Compound  Symmetry  Case  Method  Remark  Result  experiment
CuInBi  I4mm  -  LDA  doubtful  average DOS within approximately ±0.2 eV of the Fermi level 0.407 states/eV per atom; ⟨v<sub>F</sub>⟩ 8.581 10⁵ m/s  -
cobalt digermanide  P-3m1, trigonal  pressure: 4 GPa  WC  -  average DOS within approximately ±0.2 eV of the Fermi level 0.609 states/eV per atom; ⟨v<sub>F</sub>⟩ 3.989 10⁵ m/s  -
TiMo<sub>2</sub>Al intermetallic  Fm-3m, cubic  -  r2SCAN  -  average DOS within approximately ±0.2 eV of the Fermi level 1.394 states/eV per atom; ⟨v<sub>F</sub>⟩ 3.203 10⁵ m/s  -
Cu<sub>3</sub>Bi intermetallic  Fm-3m, cubic  -  r2SCAN  -  average DOS within approximately ±0.2 eV of the Fermi level 0.318 states/eV per atom; ⟨v<sub>F</sub>⟩ 7.683 10⁵ m/s  -
MgAg<sub>2</sub> intermetallic  Cmcm, orthorhombic  pressure: 4 GPa  PW91  -  average DOS within approximately ±0.2 eV of the Fermi level 0.314 states/eV per atom  -
strontium zirconium cobalt germanide SrZrCo<sub>4</sub>Ge<sub>4</sub>  C2/m, monoclinic  biaxially strained by +2.25% in the (010) plane, cell otherwise fixed  PBE  -  average DOS within approximately ±0.2 eV of the Fermi level 0.678 states/eV per atom  -
WNbS<sub>2</sub>Se<sub>2</sub>  P3m1, trigonal  -  optB88-vdW  -  average DOS within approximately ±0.2 eV of the Fermi level 0.504 states/eV per atom; arithmetic mean of the Voigt and Reuss shear moduli 29.67 GPa; Hill-averaged Young's modulus 75.00 GPa; elastic modulus C<sub>11</sub> 180.6 GPa; elastic modulus C<sub>12</sub> 52.60 GPa; elastic modulus C<sub>13</sub> 11.42 GPa  -
lead titanium ruthenium oxide Pb<sub>2</sub>TiRuO<sub>6</sub>  I4/m, tetragonal  ε_[001] = -0.8%, uniaxial  PBEsol  -  average DOS within approximately ±0.2 eV of the Fermi level 0.322 states/eV per atom; degree of spin polarisation around E<sub>F</sub> -47.94 %; maximum spin magnetic moment on a single atom 1.303 μ_B; elastic strain energy 0.614 meV per atom; uniaxial stress (+ tensile, − compressive) -1.774 GPa  -
Ni2PdIn3  Cmmm  +1% biaxial strain in the (001) plane  PBEsol  -  average DOS within approximately ±0.2 eV of the Fermi level 0.511 states/eV per atom; elastic strain energy 2.727 meV per atom; average of the two in-plane principal stresses (tension taken as positive) 2.361 GPa  -
beta1-divanadium hydride  -  (001) in-plane biaxial strain of +1%  PBE+rVV10L  -  average DOS within approximately ±0.2 eV of the Fermi level 0.694 states/eV per atom; ⟨v<sub>F</sub>⟩ 3.494 10⁵ m/s  -
MoVS3Se  P3m1  -3.6% biaxial strain in the (0001) plane, other dimensions held  LDA  -  average DOS within approximately ±0.2 eV of the Fermi level 0.507 states/eV per atom; maximum spin magnetic moment on a single atom 0.000 μ_B  -
Zr<sub>4</sub>AgCu intermetallic  C2/m, monoclinic  biaxially strained by +2.25% in the (010) plane, cell otherwise fixed  LDA  -  average DOS within approximately ±0.2 eV of the Fermi level 0.727 states/eV per atom  -
indium niobium sulfide InNbS<sub>4</sub>  P-6m2, hexagonal  (0001) in-plane biaxial strain of +0.8%  LDA  -  average DOS within approximately ±0.2 eV of the Fermi level 1.034 states/eV per atom  -
hcp titanium  -  -  WC  -  average DOS within approximately ±0.2 eV of the Fermi level 1.069 states/eV per atom; ⟨v<sub>F</sub>⟩ 2.744 10⁵ m/s; Drude ħω_p (rms average over x, y and z) 3.919 eV; basal-plane Drude plasma energy ħω_p 3.891 eV; ħω_p,c 3.974 eV; direction-averaged ρλ 11.44 10⁻¹⁶ Ω m²  plasma energy 2.52 eV (Drude fit by eye to infrared optical constants)
barium manganese tin oxide BaMn<sub>2</sub>SnO<sub>6</sub>  P4/mmm, tetragonal  -  LDA  -  average DOS within approximately ±0.2 eV of the Fermi level 0.256 states/eV per atom; degree of spin polarisation around E<sub>F</sub> 56.31 %; maximum spin magnetic moment on a single atom 2.768 μ_B  -
Ru<sub>3</sub>Al intermetallic  Fm-3m, cubic  cell parameters taken from Cu<sub>3</sub>Al  PBE+SOC  -  average DOS within approximately ±0.2 eV of the Fermi level 0.958 states/eV per atom; ⟨v<sub>F</sub>⟩ 2.071 10⁵ m/s  -
hafnium zirconium titanium silicide Hf<sub>2</sub>ZrTiSi<sub>4</sub>  Pm, monoclinic  -  TPSS  -  average DOS within approximately ±0.2 eV of the Fermi level 0.259 states/eV per atom  -
NiFe intermetallic  I4<sub>1</sub>/amd, tetragonal  -  LDA  -  average DOS within approximately ±0.2 eV of the Fermi level 1.054 states/eV per atom; ⟨v<sub>F</sub>⟩ 2.503 10⁵ m/s; degree of spin polarisation around E<sub>F</sub> -63.62 %; maximum spin magnetic moment on a single atom 2.530 μ_B  Fe0.5Ni0.5 (alloy, Fm-3m): ordered moment 2.6 μB (for Fe, neutron diffraction and magnetometry)
NiPtAsI  P3m1  at 4 GPa  PBE  -  average DOS within approximately ±0.2 eV of the Fermi level 0.574 states/eV per atom; ⟨v<sub>F</sub>⟩ 3.686 10⁵ m/s  -
ZnCu intermetallic  P4mm, tetragonal  cell parameters taken from MgCu  PBEsol  doubtful  average DOS within approximately ±0.2 eV of the Fermi level 0.297 states/eV per atom  -
Ir<sub>2</sub>NiCuAl<sub>4</sub> intermetallic  Cmmm, orthorhombic  -  PBEsol  -  average DOS within approximately ±0.2 eV of the Fermi level 0.307 states/eV per atom  -
NiS  P4/nmm  -  PBE+D3(BJ)  -  average DOS within approximately ±0.2 eV of the Fermi level 1.055 states/eV per atom; ⟨v<sub>F</sub>⟩ 3.363 10⁵ m/s; Drude ħω_p (rms average over x, y and z) 4.887 eV; basal-plane Drude plasma energy ħω_p 5.735 eV; ħω_p,c 2.420 eV; direction-averaged ρλ 7.865 10⁻¹⁶ Ω m²  -
sodium zinc germanide NaZn<sub>2</sub>Ge<sub>2</sub>  I4/mmm, tetragonal  -  r2SCAN  -  average DOS within approximately ±0.2 eV of the Fermi level 0.186 states/eV per atom  -
VSnS<sub>2</sub>Se<sub>2</sub>  P3m1, trigonal  biaxially strained by +1.6% in the (0001) plane, cell otherwise fixed  rev-vdW-DF2  -  average DOS within approximately ±0.2 eV of the Fermi level 0.507 states/eV per atom; degree of spin polarisation around E<sub>F</sub> 79.41 %; maximum spin magnetic moment on a single atom 1.220 μ_B; elastic strain energy 4.809 meV per atom; average of the two in-plane principal stresses (tension taken as positive) 2.108 GPa  -
Ni<sub>2</sub>As<sub>2</sub>S<sub>3</sub>Se<sub>3</sub>  R3, rhombohedral  cell parameters taken from Ni<sub>2</sub>P<sub>2</sub>S<sub>3</sub>Se<sub>3</sub>  rev-vdW-DF2  -  average DOS within approximately ±0.2 eV of the Fermi level 0.664 states/eV per atom  -
elemental mercury  P6/mmm, hexagonal  uniaxial strain ∥ [0001]: +1.6%, transverse dimensions constant  PBE  doubtful  average DOS within approximately ±0.2 eV of the Fermi level 0.147 states/eV per atom  -
TaSTe  R3m, rhombohedral  -  rVV10  -  average DOS within approximately ±0.2 eV of the Fermi level 0.927 states/eV per atom; ⟨v<sub>F</sub>⟩ 2.260 10⁵ m/s  -
Ni<sub>2</sub>AsSb  P-6m2, hexagonal  -  PBE+D2  -  average DOS within approximately ±0.2 eV of the Fermi level 0.515 states/eV per atom; ⟨v<sub>F</sub>⟩ 5.921 10⁵ m/s  -
fcc lanthanum  Fm-3m, cubic  -  r2SCAN  -  average DOS within approximately ±0.2 eV of the Fermi level 1.841 states/eV per atom; ⟨v<sub>F</sub>⟩ 4.265 10⁵ m/s; arithmetic mean of the Voigt and Reuss shear moduli 10.27 GPa; Hill-averaged Young's modulus 26.66 GPa; elastic modulus C<sub>11</sub> 30.59 GPa; elastic modulus C<sub>12</sub> 17.70 GPa  C11 34.5 GPa (fcc, single crystal, 298 K, metastable fcc phase), C12 20.4 GPa (fcc, single crystal, 298 K, metastable fcc phase); La (P63/mmc): Young's modulus 39 GPa (polycrystal, 298 K, as-cast ingot with voids and Si impurity, tensile test); La (dhcp, P63/mmc): shear modulus 14.9 GPa
PbGe3  P3m1  -  PBE  -  average DOS within approximately ±0.2 eV of the Fermi level 0.194 states/eV per atom; ⟨v<sub>F</sub>⟩ 4.149 10⁵ m/s  -
L10 ZnPd  -  -  LDA  -  average DOS within approximately ±0.2 eV of the Fermi level 0.199 states/eV per atom; ⟨v<sub>F</sub>⟩ 11.53 10⁵ m/s  -
CsCl-type RuNb  -  -  r2SCAN+rVV10  -  average DOS within approximately ±0.2 eV of the Fermi level 1.548 states/eV per atom; ⟨v<sub>F</sub>⟩ 3.460 10⁵ m/s  -